Calculated properties

Ga4N3P in P3m1, (10-10) plane strained biaxially by -3% by PBE -> atomic volume 13.2 Å³ per atom
K2Na3F5 in R-3m by PBEsol -> atomic volume 14.8 Å³ per atom
rhombohedral barium metatitanate, (0001) plane strained biaxially by +0.8% by optB86b-vdW+U (remark: doubtful) -> atomic volume 13.3 Å³ per atom [measured: unstrained BaTiO3 (R3m): volume = 12.84 Å³/atom (diffraction)]
Ti3HfSi4 in P21/m by PBE -> atomic volume 15.6 Å³ per atom
InPdLu in P-62m, (0001) plane strained biaxially by -1% by PET-MAD-S 1.6 (machine-learned potential) -> atomic volume 20.6 Å³ per atom
Sn2Mo in P6222, (0001) plane strained biaxially by -0.8% by SevenNet-l3i5 (machine-learned potential) (remark: doubtful: it relaxed to a cell whose proportions differ from the given one's by over 8%) -> atomic volume 20.0 Å³ per atom
SbInSe2Te in R3m by SevenNet-l3i5+D3(BJ) (machine-learned potential) -> atomic volume 26.7 Å³ per atom
Zn4SeTe3 in I-42m by r2SCAN -> atomic volume 27.0 Å³ per atom
ZrGeSiN4 in Cm by optB88-vdW -> atomic volume 11.4 Å³ per atom
W2GeSi3 in Amm2 by LAK -> atomic volume 13.9 Å³ per atom
BeGeCTe in I212121, (010) plane strained biaxially by +3% by PET-MAD-S 1.6 (machine-learned potential) -> atomic volume 17.3 Å³ per atom
Cu3Ni in Cmmm, under an applied pressure of 4.5 GPa by EAM (force field) -> atomic volume 11.5 Å³ per atom
Pt9LaMg2 in R-3m by PET-OMat-S (machine-learned potential) -> atomic volume 18.2 Å³ per atom
W3MoGeSi7 in Pm, -3% biaxial strain in the (010) plane by PET-OMat-S (machine-learned potential) -> atomic volume 13.2 Å³ per atom
MgSn5O6 in P4mm, (001) plane strained biaxially by +1.6% by PET-OMat-S+D3(BJ) (machine-learned potential) -> atomic volume 17.3 Å³ per atom
Si6CGe5 in P3m1, -1.5% biaxial strain in the (0001) plane by GFN1-xTB (tight binding) -> atomic volume 20.5 Å³ per atom
AlAgLi2 in Fm-3m by vdW-DF2 -> atomic volume 16.6 Å³ per atom [measured: AlAgLi2 (F-43m): volume = 16.00 Å³/atom (diffraction)]
SnSi3O8 in C2 by PBE -> atomic volume 15.4 Å³ per atom
Li2O in Fm-3m by PBEsol -> atomic volume 8.0 Å³ per atom [measured: volume = 8.22 Å³/atom (diffraction)]
hcp copper in P63/mmc, under an applied pressure of 6 GPa by PBEsol -> atomic volume 11.0 Å³ per atom [measured: Cu (Fm-3m) at ambient pressure: volume = 11.81 Å³/atom (diffraction)]
Nb2VGeSi5 in I4mm by PET-OMat-S (machine-learned potential) -> atomic volume 14.5 Å³ per atom
Na5PF2 in P4/mmm, under an applied pressure of 12 GPa by LDA -> atomic volume 14.4 Å³ per atom
defect chalcopyrite ZnGa2S4 in I-4 by r2SCAN -> atomic volume 20.9 Å³ per atom
CoFe in Cmmm by PBEsol -> atomic volume 10.9 Å³ per atom [measured: CoFe (Pm-3m): volume = 11.66 Å³/atom (diffraction)]
Bi2SrO6 in P-31m, uniaxial strain ε = +3% along [0001] by MACE-MPA-0 (machine-learned potential) -> atomic volume 17.2 Å³ per atom [measured: unstrained Bi2SrO6 (P-31m): volume = 15.77 Å³/atom (diffraction)]
TaSbO5 in I4mm by PBEsol -> atomic volume 18.5 Å³ per atom
tausonite (strontium titanium trioxide), (001) plane strained biaxially by +1.6% by SevenNet-l3i5 (machine-learned potential) -> atomic volume 12.5 Å³ per atom [measured: unstrained SrTiO3 (Pm-3m): volume = 11.91 Å³/atom (diffraction)]
Mo2W3N5 in Amm2, (100) plane strained biaxially by +0.8% by PBEsol -> atomic volume 10.1 Å³ per atom
Zr2LaNaO6 in Imm2, uniaxial strain ε = -1% along [010] by PBEsol -> atomic volume 13.3 Å³ per atom
BiSbSeTe2 in R3m, -2.4% uniaxial strain along [0001] by LDA -> atomic volume 30.0 Å³ per atom
Fe3Co3Pd2Ni4 in Cm, +1.2% uniaxial strain along [100] by PBEsol -> atomic volume 11.4 Å³ per atom
SnAu2Pd in Fm-3m by RPBE -> atomic volume 19.2 Å³ per atom